First-principles data

α-Pt₃Nb, +1% equibiaxial strain in (100), other strain components zero
functional: WC
DOS within ~0.2 eV of EF: 0.609 states/eV per atom

Sb₂GaPAs₂ (space group Imm2), keeping the In₂GaPAs₂ lattice
functional: DFT-PBEsol
DOS within ~0.2 eV of EF: 0.545 states/eV per atom

Ni₂Rh₅Re (space group I4/mmm)
functional: PET-OMat-S (machine-learned potential)
heat of formation: -0.03 eV atom⁻¹

α-carbon tetrafluoride (space group C2/c)
functional: r²SCAN+D4
V/N: 12.6 Å³/atom
lab value: volume 13.32 Å³/atom (diffraction)

ordered Sr₀.₅Ca₀.₅CuF₄ (space group I422)
functional: DFT (r2SCAN)
magnetic moment: 0.17 μB per atom

CO2-III (space group Cmce), +1.2% uniaxial strain along [100]
functional: HSE06+D3
V/N: 15.3 Å³/atom
lab value: unstrained CO2 (Pa-3): volume 14.82 Å³/atom (150 K, diffraction)

Ni₅Fe₃ (space group P4/mmm)
functional: EAM (force field)
lowest optical phonon frequency at Γ (imaginary shown as negative): 81.75 1/cm

AgSnGe2Te4 (space group P2/m), +1.5% uniaxial strain along [010]
functional: hybrid DFT (HSE06)
computed VBM–CBM gap: 0.00 eV

Ga₃Cu₄MgCa₂ (space group P4̄m2)
functional: rMS-RPBEl
DOS within ~0.2 eV of EF: 0.433 states/eV per atom

ordered PbS₀.₅Se₀.₂₅Te₀.₂₅ (space group I4̄2m)
functional: DFT-PBEsol
heat of formation: -0.24 eV atom⁻¹

post-perovskite magnesium metagermanate, under an applied pressure of 8 GPa
functional: DFT-PBEsol
V/N: 8.8 Å³/atom
lab value: MgGeO3 (C2/c) at ambient pressure: volume 10.88 Å³/atom (293 K, diffraction)

Fe₃Pd₂Co₂ (space group I4mm)
functional: PET-OMat-S (machine-learned potential)
remark: doubtful: it relaxed to a cell whose proportions differ from the given one's by over 8%; without LO-TO splitting
highest-frequency Γ mode without LO–TO splitting: 261 1/cm

Ru₂TaMg (space group P4/mmm)
functional: DFT (r2SCAN)
DOS within ~0.2 eV of EF: 0.525 states/eV per atom
mean Fermi speed: 4.876 10⁵ m/s

IrSc₂ (space group I4/mcm)
functional: vdW-DF2
DOS within ~0.2 eV of EF: 1.284 states/eV per atom

Na2PdBr6 (space group R-3)
functional: PET-MAD-S 1.6+D3(BJ) (machine-learned potential)
remark: without LO-TO splitting
highest-frequency Γ mode without LO–TO splitting: 255 1/cm

NaAu3MnTe4 (space group P-43m), on the lattice of NaAu3TiTe4
functional: rMS-RPBEl
spin polarization P close to the Fermi level: 24.11 %
largest local magnetic moment (spin contribution): 3.813 μB